DFT results

When Ni3In2Ge (nickel indium germanide) (space group P6/mmm) is calculated with r2SCAN meta-GGA, the volume is 16 Å³ per atom.
We ran r2SCAN meta-GGA on potassium pentavanadate (space group P31m) and found that its volume is 15 Å³ per atom. Experimentally, it has a volume of 14.72 Å³/atom (100 K, diffraction).
We ran band alignment in G0W0 (on r²SCAN's bands) on the AlBa3HO4(112) surface (space group I4/mcm) (atoms: as cut) and found that its E_vac − E_VBM at the G0W0 level is 3.78 eV and its G0W0 electron affinity is -2.10 eV.
When a Be substitutional on Al (Be_Al) in Al3MgC2N (space group P6_3/mmc) is calculated with the study of a defect (r²SCAN+rVV10, against HSE06's band edges, with one trapped carrier's self-interaction removed), the E_form (mid-gap Fermi level, growth conditions favoring the defect) is 0.21 eV.
We ran r2SCAN meta-GGA on europium borate (space group R-3c) and found that its elastic shear modulus is 34 GPa and its tensile modulus is 94 GPa.
When BeWN2 (beryllium tungsten nitride) (space group P6_3mc) is calculated with HSE06 hybrid DFT, the computed smallest direct gap is 2.02 eV.
When Na3Ge5TaO14 (space group P321) is calculated with derived from HSE06, and from the study of self-trapping (r²SCAN, with the carrier's self-interaction removed), the computed band gap Eg less the depth of the STH state is 0.84 eV.
When Cd10P2O4S9F4 (space group I-4) is calculated with r²SCAN+rVV10, the ΔHf is -1.4 eV atom⁻¹.